## Al3 Ti2 Zn3 [Pmmm]
r2SCAN+rVV10 results
bulk modulus: 118 GPa

## Ag6 Mg2 Sb1 [P42/mnm]
DFT-r2SCAN results
bulk modulus: 82 GPa

## MgSnN2 [Pna21]
r2SCAN+rVV10 results
bulk modulus: 135 GPa

## Mg2Cd3Se5 [I-4m2]
r2SCAN+rVV10 results
bulk modulus: 53 GPa

## AlSiO3 [P-31m]
DFT-r2SCAN results
bulk modulus: 156 GPa

## tetragonal trinickel phosphide
DFT-r2SCAN results
bulk modulus: 221 GPa
measured: bulk modulus = 195 GPa (schreibersite, 298 K, isothermal, third-order Birch-Murnaghan fit, powder and single-crystal data, synchrotron XRD compression)

## orthorhombic lanthanum gallate [Pnma]
DFT-r2SCAN results
bulk modulus: 180 GPa
measured: bulk modulus = 165 GPa (second-order Birch-Murnaghan fit to published V-P data)

## Co3 Li4 O16 Sb2 Sn3 [Cm]
r2SCAN+U results
bulk modulus: 129 GPa

## Y2Te3 (yttrium(III) telluride) [Fddd]
r2SCAN+rVV10 results
bulk modulus: 35 GPa

## Al2 C3 N6 [R-3c]
DFT-r2SCAN results
bulk modulus: 113 GPa

## Ag1 In1 Mg2 Se4 [Cm]
r2SCAN+rVV10 results
bulk modulus: 47 GPa

## Bi2 Mg1 O6 Sn1 [P21/c]
DFT-r2SCAN results
bulk modulus: 146 GPa

## K2 Mg1 Sb2 Sr1 [Pmc21]
r2SCAN+rVV10 results
bulk modulus: 26 GPa

## Ca4Ni2RuC5 [C2]
DFT-r2SCAN results
bulk modulus: 86 GPa

## Ag1 Ba1 Zn1 [P-6m2]
DFT-r2SCAN results
bulk modulus: 34 GPa

## Ba2 Eu1 Nb1 O6 [C2/m]
DFT-r2SCAN results
bulk modulus: 136 GPa

## Fe1 Ir1 O4 [I41md]
r2SCAN+U results
bulk modulus: 225 GPa

## antifluorite lithium telluride [Fm-3m]
DFT-r2SCAN results
bulk modulus: 27 GPa

## B2 Nb1 Ni2 [I4/mmm]
DFT-r2SCAN results
bulk modulus: 284 GPa

## Sc3Ni3Zn [Cmcm]
DFT-r2SCAN results
bulk modulus: 112 GPa

## Cs1 Pb1 Tl1 [Imma]
DFT-r2SCAN results
bulk modulus: 20 GPa

## Fe4Co8GaSi3 [R-3m]
DFT-r2SCAN results
bulk modulus: 228 GPa

## Ga1 Sc1 [Pm-3m]
DFT-r2SCAN results
bulk modulus: 83 GPa

## In1 Y2 [P63/mmc]
DFT-r2SCAN results
bulk modulus: 57 GPa

## Cu1 Hg1 Se2 [I-42d]
DFT-r2SCAN results
bulk modulus: 62 GPa

## Al1 B1 Ta1 [Cmcm]
DFT-r2SCAN results
bulk modulus: 207 GPa

## In1 Li5 S4 [Pmmn]
r2SCAN+rVV10 results
bulk modulus: 37 GPa

## Au2 Mg1 O4 [I41/amd]
r2SCAN+U results
bulk modulus: 82 GPa

## Mg1 O4 Sn1 Zn1 [Imma]
r2SCAN+rVV10 results
bulk modulus: 159 GPa

## Au5 Ca4 Ge3 [P-6m2]
DFT-r2SCAN results
bulk modulus: 68 GPa

## Se1 Y2 [R-3m]
DFT-r2SCAN results
bulk modulus: 59 GPa

## Bi1 Mn2 O6 [P-31m]
DFT-r2SCAN results
bulk modulus: 163 GPa